Crystal; Space group; System; experiment; Method; Remark; Result
MnP-type WP; Pnma; -; band gap 0 eV (a metal, no gap); hybrid DFT (HSE06); -; calculated E_gap 0.00 eV
tetragonal Cl4 Rb3 Tl1; I4/mmm; -; -; r2SCAN+SOC; -; electron effective mass m* 0.70 m0
matlockite-type PbFBr; -; -; -; RS-DDH; -; calculated direct band gap 4.069 eV
SrInP; P3m1; -; -; PET-OMat-S (machine-learned potential); -; formation energy per atom -0.68 eV atom⁻¹
wurtzite BeSe; -; shear strain of +1.5% between the [1-100] and [11-20] directions; -; G0W0+BSE; -; RI at 589 nm (incl. excitons) 2.587
IrPt3Rh4; R-3m; -; -; MACE-MPA-0 (machine-learned potential); -; "Hill-averaged shear modulus G_H 120.1 GPa; VRH-averaged elastic modulus E 315.2 GPa; elastic stiffness c11 457.4 GPa; elastic stiffness c12 201.6 GPa; elastic stiffness c13 183.1 GPa; elastic stiffness c33 475.2 GPa"
orthorhombic In2 Lu1 N5 Sc2; Imm2; -; -; BLYP; doubtful: it includes the strain energy of another functional's geometry; formation energy per atom -1.10 eV atom⁻¹
orthorhombic O1 S2 Y2; Ibam; -; O1 S2 Y2 (P21/c): volume 19.20 Å³/atom (293 K, diffraction); DFT-PBEsol; -; mean atomic volume 18.8 Å³/atom
rhombohedral Mo1 S6 V2; R-3; -; -; rVV10; -; bulk elastic modulus 50 GPa
hexagonal Bi1 Zr3; P63/mmc; -; -; PET-OMat-S (machine-learned potential); -; softest optical mode frequency at q = 0 (negative if unstable) -85.48 cm-1
rhombohedral Pb7 S2 Se3 Te2; R3m; -; -; DFT (LDA); -; m_h* (harmonic average over directions) 0.876 m0
hexagonal Sc2 Ti1 Zn6; P6/mmm; -; -; DFT-PBEsol; -; softest optical mode frequency at q = 0 (negative if unstable) 98.81 cm-1
rhombohedral As1 In1 Zr2; R3m; -; -; HSEsol; -; "density of states within about 0.2 eV of the Fermi energy 0.434 states/eV per atom; average electron speed at the Fermi level 4.406 10⁵ m/s"
tetragonal Ag1 Cu1 Mn1 Se4 Sn1; I-4; -; -; PET-OMat-S (machine-learned potential); -; "elastic stiffness c44 21.95 GPa; Poisson's ratio (Hill) 0.357; aggregate compressional wave velocity V_P 3.647 km/s; transverse wave speed c_T in a polycrystalline solid 1.719 km/s; Θ_D (elastic) 195.0 K"
monoclinic Pb3 S5 Se1 Sn3; Cm; biaxial ε_∥ = -1.5%, (100) plane; -; DFT (r2SCAN); -; mean atomic volume 26.9 Å³/atom
rhombohedral Br6 Li3 Lu1; R3; -; -; DFT-PBEsol; -; "elastic stiffness c13 15.88 GPa; elastic stiffness c33 45.28 GPa; elastic stiffness c44 11.82 GPa; Poisson's ratio (Hill) 0.286; aggregate compressional wave velocity V_P 2.991 km/s; transverse wave speed c_T in a polycrystalline solid 1.637 km/s"